crystal	space group	system	lab value	functional	bulk modulus B$_0$ [GPa]
arsenic (As)	Im$\bar{3}$m	at 0.5 GPa	As (R-3m) at ambient pressure: bulk modulus = 59 GPa	MACE-MPA-0 (machine-learned potential)	68
FeSi-type ruthenium monosilicide	P2$_1$3	-	-	PET-MAD-S 1.6 (machine-learned potential)	162
molybdenum dinitride (MoN$_2$)	P6$_3$/mmc	-	MoN2 (3-layer polytype, R3m): bulk modulus = 77 GPa (powder, 300 K, synchrotron XRD in diamond-anvil cell)	r2SCAN	350
hafnium zirconium nitride (HfZrN$_2$)	P4/nmm	-	-	PBE	256
indium aluminum arsenide (In$_2$AlAs$_3$)	P3m1	-	-	LDA	64
Li3SrAlTe4	P-43m	-	-	SevenNet-0+D3(BJ) (machine-learned potential)	26
zirconium niobium molybdenum nitride (ZrNb$_2$MoN$_4$)	Cm	-	-	PET-OMat-S (machine-learned potential)	276
pyrite-type zinc disulfide	-	-	-	PBEsol	88
Ru-Rh compound Ru$_3$Rh	P$\bar{6}$m2	-	-	PET-MAD-S 1.6 (machine-learned potential)	267
gallium antimonide-I	-	-	bulk modulus = 56.3 GPa (zincblende)	MACE-MPA-0 (machine-learned potential)	49
K$_3$BaSe$_2$Cl	P4/mmm	-	-	rev-vdW-DF2	20
yttrium gallium nitride (Y$_5$Ga$_2$N$_7$)	R3m	-	-	PET-OMat-S (machine-learned potential)	112
In5ScN6	Pmm2	-	-	MACE-MPA-0 (machine-learned potential)	111
Sn$_4$S$_2$TeSe	Pm	-	-	rVV10	28
RuFeTe₄	P2/m	-	-	MACE-MPA-0 (machine-learned potential)	92
rock salt silver chloride	-	-	bulk modulus = 44 GPa	PBEsol	57
gallium aluminum phosphide (Ga$_4$AlP$_5$)	R3m	-	-	PBEsol	85
wurtzite aluminum arsenide	-	-	AlAs (cubic, F-43m): bulk modulus = 78 GPa	PBEsol+D3(BJ)	77
cesium hexachlororhenate (Cs$_2$ReCl$_6$)	Fm$\bar{3}$m	-	-	PBEsol	12
Cs2SnI6	Fm-3m	-	-	PBE	9
lithium indium bismuth sulfide (Li$_2$InBiS$_4$)	C2/m	-	-	PET-MAD-S 1.6+D3(BJ) (machine-learned potential)	50
Ni3Os	I4/mmm	-	-	SevenNet-l3i5 (machine-learned potential)	331
sulfur (S)	Pm$\bar{3}$m	-	S (orthorhombic, Fddd): bulk modulus = 7.7 GPa	LDA	102
Pd-Au-Sn compound PdAuSn$_8$	C222	-	-	PET-OMat-S (machine-learned potential)	50